Calculated properties

With PBEsol, we obtain for ordered Ga1.5In0.5O3 (space group R3, rhombohedral) a density of 6.686 g/cm³, a mean distance to the nearest neighbour of 1.956 Å, a lattice constant a of 5.136 Å, a lattice constant c of 13.70 Å and a mean distance from the In site to its 6 nearest neighbours of 2.178 Å.
Calculations on VSnS4 (space group C2/m, monoclinic) with LDA (remark: doubtful) yield a volume of 18.6 Å³ per atom.
Calculations on La2RuAlO6 (space group P4/mmm, tetragonal) with LDA yield a density of states within about 0.2 eV of the Fermi level of 0.377 states/eV per atom and a largest spin moment on one atom of 0.000 μB.
With SevenNet-l3i5 (machine-learned potential), we obtain for Ga3B2N5 (space group I-4m2) (+3% shear strain between [001] and [110]) an energy relative to the unstrained cell of 3.896 meV/atom and a shear stress of 4.533 GPa.
With PBEsol, we obtain for Co2Pt5NiSi8 (space group Cm, monoclinic) (uniaxial strain ∥ [100]: +2%, transverse dimensions constant) a mean distance to the nearest neighbour of 2.332 Å, a shortest distance from Ni to its first shell of neighbours of 2.364 Å and a longest distance from Ni to its first shell of neighbours of 2.853 Å.
With PBE, we obtain for ordered Ga0.5Al0.25In0.25Sb (space group Pmm2, orthorhombic) a lattice constant a of 4.471 Å, a lattice constant b of 18.07 Å, a lattice constant c of 6.282 Å, a density of 5.026 g/cm³, a mean distance to the nearest neighbour of 2.721 Å and a shortest distance from Ga to its first shell of neighbours of 2.697 Å.
With r2SCAN, we obtain for ordered Hf0.25Zr0.25Ti0.5O2 (space group Cm, monoclinic) (uniaxial strain ∥ [010]: -3%, transverse dimensions constant) a mean distance to the nearest neighbour of 1.886 Å, a shortest distance from Ti to its first shell of neighbours of 1.745 Å and a longest distance from Ti to its first shell of neighbours of 2.030 Å.
With rev-vdW-DF2, we obtain for TaNb2C3 (space group Immm, orthorhombic) (-1.5% uniaxial deformation along [001]) a density of states within about 0.2 eV of the Fermi level of 0.333 states/eV per atom, an energy relative to the unstrained cell of 3.832 meV/atom and a uniaxial stress, positive in tension of -7.531 GPa.
With PET-OMAD-S (machine-learned potential), we obtain for Mo6NiRh (space group Pm-3) (+2% biaxial strain in the (110) plane) an energy relative to the unstrained cell of 12.85 meV/atom and a mean in-plane stress, positive in tension of 6.931 GPa.
Calculations on alpha-WC (under 12 GPa pressure) with PBE yield a volume of 10.2 Å³ per atom. In experiments on WC (P-6m2) at ambient pressure, the volume is 10.38 Å³/atom (diffraction).
With vdW-DF-cx, we obtain for an atomically thin sheet of ordered W0.5Mo0.5Te2 a computed band gap of 1.07 eV.
Calculations on Pd4Au3Ag2Cd3 (space group P-3m1, trigonal) (cell parameters taken from Pd4Au3Ag2In3) with PBEsol yield a computed band gap of 0.00 eV.
Calculations on GeBi2Se2Te2 (space group I-4m2) with r2SCAN yield a volume of 30.1 Å³ per atom.
Calculations on VSi (space group Cmmm, orthorhombic) with PBEsol yield a volume of 12.6 Å³ per atom.
With PBE, we obtain for AlB2-type HoB2 (under biaxial strain of +2% in the (0001) plane, other dimensions fixed) a computed band gap of 0.00 eV.
With PBE, we obtain for ordered ZnS0.5Se0.5 (space group P3m1, trigonal) (remark: without LO-TO splitting) a highest zone-center phonon frequency of 285 cm⁻¹.